Calculations on WMoN4 (Pmm2, no. 25) with B1WC yield a cell volume per atom of 9 A^3/atom.

Calculations on Ga2Fe2S5 (P-3m1, no. 164) ([11-20] axis strained by +2.4%, remaining dimensions unchanged) with DFT (r2SCAN) (remark: not the ground state) yield a magnetic moment per atom of 0.9 μ_B/atom.

With hybrid DFT (HSE06), we obtain for Pb3CdSnS5 (R3m) (+0.5% uniaxial strain along [0001]) an average lateral strain of -0.163 %.

With DFT (PBEsol), we obtain for K2SCl4Br2 (I4/m) an E_f of -1.0 eV per atom.

Calculations on Cd3HgS2Se2 (R3m) with DFT (r2SCAN) yield an E_f of -0.6 eV per atom.

Calculations on Y4O (Pm-3m, no. 221) with DFT (r2SCAN) yield a cell volume per atom of 24 A^3/atom.

Calculations on GaCuBa (P-6m2, no. 187) with DFT (PBEsol) yield an electronic density of states near the Fermi level (within about 0.2 eV) of 0.869 states/eV per atom, an average Fermi velocity of 3.825 10⁵ m/s, a direction-averaged ωp of 4.471 eV, a bare in-plane plasma frequency ωp,ab of 4.529 eV, a bare c-axis plasma frequency ωp,c of 4.355 eV and a bulk resistivity × MFP, directional mean of 13.92 10⁻¹⁶ Ω m².

Calculations on LuCoIrGe2 (I-4m2) (-1.5% biaxial strain in the (001) plane) with rev-vdW-DF2 yield a cell volume per atom of 16 A^3/atom.

With rVV10, we obtain for SnHfS2Te2 (P3m1, no. 156) an incompressibility of 32 GPa.

With MACE-MPA-0 (machine-learned potential), we obtain for Zr2Na2RbCsO6 (Amm2, no. 38) a cell volume per atom of 18 A^3/atom.

With HISS, we obtain for monoclinic Mo2ZrO8 (C2/c, no. 15) (uniaxial strain ∥ [100]: -1%) a calculated lowest direct band-gap energy E_dir of 5.143 eV.

With PBEsol+D3, we obtain for InTe (Immm, no. 71) a cell volume per atom of 29 A^3/atom. Measurements on InTe (Fm-3m) find a volume of 29.22 Å³/atom (diffraction).

Calculations on Zn2Sn2S2TeSe (Pm, no. 6) with r2SCAN+rVV10 yield a mean distance between the zinc site and the 3 closest atoms of 2.575 angstrom.

With PET-OMat-S (machine-learned potential), we obtain for AlMgCu6 (Fm-3m, no. 225) an E_f of -0.1 eV per atom.

Calculations on Sc2GaInN4 (R3m, no. 160) with DFT (r2SCAN) yield an E_f of -1.1 eV per atom.

With MACE-MPA-0 (machine-learned potential), we obtain for Y2Hf2RuIr3 (I4mm) an incompressibility of 157 GPa.